{"compound": "CrW3C2N2", "space_group": "P-6m2, #187", "method": "revTPSS", "E_f [eV/atom]": -0.25}
{"compound": "Ag5Ni4", "space_group": "I4/mmm", "method": "PET-OMat-S (machine-learned potential)", "remark": "without LO-TO splitting", "ω_max(Γ) [cm^-1]": 249}
{"compound": "Rh2Ni3", "space_group": "Immm", "system": "+1.5% biaxial strain in the (001) plane", "method": "BEEF-vdW", "remark": "doubtful", "largest local spin magnetic moment μ_spin [μ_B]": 0.715}
{"compound": "Ag2SbGaSe4", "space_group": "Aem2", "method": "M06", "theoretical band-gap energy [eV]": 1.85}
{"compound": "Co5Ni3Mn2", "space_group": "Amm2", "method": "SevenNet-l3i5 (machine-learned potential)", "shear modulus (VRH average) [GPa]": 91.39, "Young's modulus (Voigt–Reuss–Hill average) [GPa]": 238.9, "Poisson's ratio (Voigt–Reuss–Hill average)": 0.307, "longitudinal acoustic velocity (polycrystalline average) [km s⁻¹]": 6.031, "aggregate shear-wave velocity V_S [km s⁻¹]": 3.184, "Θ_D (elastic) [K]": 481.0}
{"compound": "In4AlPSb4", "space_group": "R3m", "method": "PET-OMAD-S (machine-learned potential)", "lowest zone-centre optic mode frequency (negative when imaginary) [cm^-1]": 27.07}
{"compound": "Pb8S3Se4Te", "space_group": "P4/mmm", "method": "LDA", "remark": "doubtful: it includes the strain energy of another functional's geometry", "E_f [eV/atom]": -0.49}
{"compound": "MgBePbSiAs4", "space_group": "C2, #5", "method": "r2SCAN", "m_e* [m_e]": 0.20}
{"compound": "Cs2Eu2AsSb", "space_group": "P4mm, #99", "method": "SCAN+rVV10", "largest local spin magnetic moment μ_spin [μ_B]": 6.674}
{"compound": "MnPtNi2", "space_group": "P4/mmm", "system": "at 2.5 GPa", "method": "optB88-vdW", "net spin moment [μ_B/atom]": 1.17}
{"compound": "CoPdAu2Sn4", "space_group": "C2/m, #12", "system": "biaxially strained by -1.6% in the (100) plane", "method": "PBEsol", "volume per atom [A^3/atom]": 19.6}
{"compound": "La2Ag3Al", "space_group": "Fmmm, #69", "system": "+2.25% shear, axes [001] and [010]", "method": "PET-OMat-S (machine-learned potential)", "ΔE vs. the undeformed cell [meV/atom]": 0.925, "tangential stress [GPa]": 0.544}
{"compound": "Zr3SSe2Te3", "space_group": "P3m1", "system": "on the lattice of Pt3SSe2Te3", "method": "r2SCAN+rVV10", "electronic DOS in a window of about ±0.2 eV centered on the Fermi energy [states/eV per atom]": 0.218}
{"compound": "MgSn2Cl6", "space_group": "C2/m, #12", "method": "evGW0@r2SCAN", "theoretical band-gap energy [eV]": 4.85}
{"compound": "Cs3RbIr2Cl2Br10", "space_group": "Pmm2", "system": "at 8 GPa", "method": "PBEsol", "remark": "doubtful: the smearing may have much effect on the result", "spin polarization near E_F [%]": -6.38, "largest local spin magnetic moment μ_spin [μ_B]": 0.183}
{"compound": "CsTlIn2ICl3", "space_group": "P1, #1", "system": "ordered P1 structure with 45% unlike-atom pairs", "method": "PBEsol", "orientationally averaged electronic relative permittivity ε_r,∞": 4.899, "direction-averaged n(0)": 2.213}
{"compound": "Mg2BiSbN4", "space_group": "Pmn21", "method": "SevenNet-l3i5+D3(BJ) (machine-learned potential)", "remark": "doubtful: it relaxed to a cell whose proportions differ from the given one's by over 8%", "volume per atom [A^3/atom]": 14.9}
{"compound": "Ti2Si2MoC5", "space_group": "P3m1, #156", "system": "ordered P3m1 structure with 12% unlike-atom pairs", "method": "PET-MAD-S 1.6 (machine-learned potential)", "E_f [eV/atom]": -0.09}
{"compound": "CuZnHgBTe4", "space_group": "I-4, #82", "method": "WC", "remark": "doubtful: it includes the strain energy of another functional's geometry", "E_f [eV/atom]": -0.05}
{"compound": "NaBr (sodium bromide)", "space_group": "P6_3/mmc, #194", "system": "at p = 3 GPa", "method": "HSE06", "theoretical minimum direct energy gap [eV]": 5.312, "expt.": "NaBr (Fm-3m) at ambient pressure: band gap = 7.1 eV"}
{"compound": "ScAuIn", "space_group": "P-62m, #189", "method": "optPBE-vdW", "theoretical band-gap energy [eV]": 0.00}
{"compound": "ReRh5Ni2", "space_group": "I4/mmm, #139", "method": "r2SCAN", "net spin moment [μ_B/atom]": 0.22}
{"compound": "MgCdSSe", "space_group": "R3m, #160", "system": "[0001] axis strained uniaxially by +0.75%", "method": "r2SCAN", "ΔE vs. the undeformed cell [meV/atom]": 0.310, "σ (uniaxial, tension positive) [GPa]": 0.516}
{"compound": "Mg2CdZnO4", "space_group": "P3m1, #156", "system": "biaxially strained by -1.2% in the (0001) plane", "method": "vdW-DF-cx", "remark": "doubtful: the differences between the cells may be largely numerical noise or rounding", "m_e* [m_e]": 0.24}
{"compound": "BaSrGa2F10", "space_group": "C2, #5", "method": "PBEsol", "remark": "doubtful", "hole eff. mass (directional harmonic avg.) [m_e]": 8.803}
{"compound": "MnRuCoGa", "space_group": "R3m", "method": "SevenNet-l3i5 (machine-learned potential)", "shear modulus (VRH average) [GPa]": 63.91, "Young's modulus (Voigt–Reuss–Hill average) [GPa]": 176.3, "ω_max(Γ) of the simulation cell [cm^-1]": 250.4, "Poisson's ratio (Voigt–Reuss–Hill average)": 0.379, "longitudinal acoustic velocity (polycrystalline average) [km s⁻¹]": 5.932, "aggregate shear-wave velocity V_S [km s⁻¹]": 2.619}
{"compound": "Nb3Al2", "space_group": "P4/mbm, #127", "method": "r2SCAN-L", "volume per atom [A^3/atom]": 17.1}
{"compound": "PdPt4Ni3", "space_group": "I4/mmm", "system": "+1% biaxial strain in the (110) plane", "method": "PBEsol", "electronic DOS in a window of about ±0.2 eV centered on the Fermi energy [states/eV per atom]": 1.527, "spin polarization near E_F [%]": -35.35, "largest local spin magnetic moment μ_spin [μ_B]": 0.751, "ΔE vs. the undeformed cell [meV/atom]": 3.167, "average of the two in-plane principal stresses (tension taken as positive) [GPa]": 3.852}
{"compound": "orthorhombic plumbous fluoride", "method": "DD-RSH-CAM", "theoretical band-gap energy [eV]": 7.10, "expt.": "PbF2 (phase not stated): band gap = 5.8 eV (300 K)"}
{"compound": "CaSn2O5", "space_group": "C2/c, #15", "method": "v2-sregTM", "theoretical band-gap energy [eV]": 1.91}
{"compound": "Ba3SnBr2", "space_group": "Immm, #71", "method": "PET-OMat-S (machine-learned potential)", "remark": "without LO-TO splitting", "ω_max(Γ) [cm^-1]": 107}
{"compound": "gamma-zirconium monohydride", "system": "biaxially strained by +1.6% in the (001) plane, cell otherwise fixed", "method": "LDA", "remark": "doubtful", "electronic DOS in a window of about ±0.2 eV centered on the Fermi energy [states/eV per atom]": 0.562, "average electron speed at the Fermi level [10⁵ m/s]": 3.136}